[PBE] Mg4ZrSnSi2N8 [P1]: m_h* (harmonic average over directions) = 2.309 mₑ
[PBE+D3(BJ)] InS [P63/mmc]: average volume per atom = 26.1 Å^3/atom; vs observed: InS (Pnnm): volume = 23.29 Å³/atom (diffraction)